First-principles data

Task: estimate the DFT (r2SCAN) result for the Mn-Pb compound Mn3Pb in Cmcm, orthorhombic.
Answer: average volume per atom 18.1 A^3/atom

Q: What does DFT (r2SCAN) give for the Mn-Co-Ga compound Mn4CoGa in P4_2/mmc, tetragonal?
A: The average volume per atom is 13.5 A^3/atom.

Q: What does r2SCAN+U give for Cu4VO4 in C2/m?
A: The average volume per atom is 12.1 A^3/atom.

Task: estimate the DFT (r2SCAN) result for the Ni-Cu-Sn compound NiCu6Sn in C2/m, monoclinic.
Answer: average volume per atom 12.6 A^3/atom

Q: What does r2SCAN+rVV10 give for MgAuScSiS4 in P1, triclinic?
A: The average volume per atom is 20.2 A^3/atom.

Task: estimate the r2SCAN+rVV10 result for PtWSe4 (platinum tungsten selenide) in P312, trigonal.
Answer: average volume per atom 22.2 A^3/atom

Task: estimate the r2SCAN+U+rVV10 result for Ta2VO7 (tantalum vanadium oxide) in C2, monoclinic.
Answer: average volume per atom 13.1 A^3/atom

Q: What does r2SCAN+rVV10 give for Ga2TiS5 (gallium titanium sulfide) in P2_1/m, monoclinic?
A: The average volume per atom is 20.9 A^3/atom.

Task: estimate the DFT (r2SCAN) result for Mg2SiO4 in Imm2.
Answer: average volume per atom 10.2 A^3/atom
In experiments on Mg2SiO4 (Pnma), the volume is 10.33 Å³/atom (298 K, diffraction).

Q: What does DFT (r2SCAN) give for Sr2RuNbO6 in P21/c?
A: The average volume per atom is 12.6 A^3/atom.

Task: estimate the DFT (r2SCAN) result for Ge2C in C2/m, monoclinic.
Answer: average volume per atom 18.8 A^3/atom

Q: What does r2SCAN+rVV10 give for phosphorus(V) oxide (P2O5) in P2_1, monoclinic?
A: The average volume per atom is 13.4 A^3/atom.
In the lab, P2O5 (Pnma) shows a volume of 11.50 Å³/atom (233 K, diffraction).

Q: What does DFT (r2SCAN) give for Ba2La2NbAs5 in Pnma?
A: The average volume per atom is 31.1 A^3/atom.

Q: What does r2SCAN+U+rVV10 give for Fe12O15(OH)6·H2O in C2?
A: The average volume per atom is 9.7 A^3/atom.

Q: What does DFT (r2SCAN) give for PdSc2O4 (palladium scandium oxide) in P2_1/c, monoclinic?
A: The average volume per atom is 11.7 A^3/atom.

Q: What does r2SCAN+rVV10 give for Sn3O5Te in P2_1, monoclinic?
A: The average volume per atom is 16.1 A^3/atom.

Q: What does HSE06+D3 give for sulfurous dichloride (SOCl2) in P2_1/c, monoclinic?
A: The average volume per atom is 24.7 A^3/atom.

Q: What does DFT (r2SCAN) give for SrScO (strontium scandium oxide) in P4/nmm, tetragonal?
A: The average volume per atom is 20.4 A^3/atom.

Task: estimate the r2SCAN+rVV10 result for BeTiN2 in I-42d.
Answer: average volume per atom 9.8 A^3/atom

Task: estimate the HSEsol result for NaBaP (sodium barium phosphide) in P6_3/mmc, hexagonal.
Answer: average volume per atom 27.6 A^3/atom
Experimentally, NaBaP (P-62m) has a volume of 28.37 Å³/atom (diffraction).

Task: estimate the r2SCAN+rVV10 result for magnesium germanium diarsenide (MgGeAs2) in P2_12_12_1, orthorhombic.
Answer: average volume per atom 25.6 A^3/atom

Task: estimate the DFT (r2SCAN) result for ZrTiCr2Ge2 (zirconium titanium chromium germanide) in P2_1/m, monoclinic.
Answer: average volume per atom 16.2 A^3/atom

Task: estimate the DFT (r2SCAN) result for Y2ZnRuO6 (yttrium zinc ruthenium oxide) in P2_12_12_1, orthorhombic.
Answer: average volume per atom 12.3 A^3/atom

Task: estimate the DFT (r2SCAN) result for Ca2RuO5 in C2.
Answer: average volume per atom 12.0 A^3/atom